compound & space group & case & method & calculated VBM–CBM gap [eV] & measured \\
\hline
BeGeN2 & #122 & +2.4% biaxial strain in the (001) plane & HSE03 & 3.99 & unstrained BeGeN2 (Pmc21): band gap = 4.9 eV (powder, diffuse reflectance) \\
NbMoGe2Si2 & #38 & - & HSE03 & 0.00 & - \\
Mg2VO3 & Immm & - & PBEsol+DMFT & 3.15 & - \\
wurtzite cadmium selenide & #186 & - & GW (G0W0 from PBEsol) & 1.23 & band gap = 1.74 eV (hexagonal) \\
HgIn4Sb4S & R3m & +2% uniaxial strain along [1-100] & HSE12 & 0.37 & - \\
MgBeGe2As4 & I-4 & on the lattice of MgBeGe2P4 & revTPSS & 0.86 & - \\
GaAl3N4 & C2/m & -1% biaxial strain in the (001) plane & WC & 3.17 & GaAl3N4 (alloy, P63mc): band gap = 5.2 eV (film, doped, 295 K, photoluminescence) \\
CuAsO4 & #82 & - & mTASK & 1.23 & - \\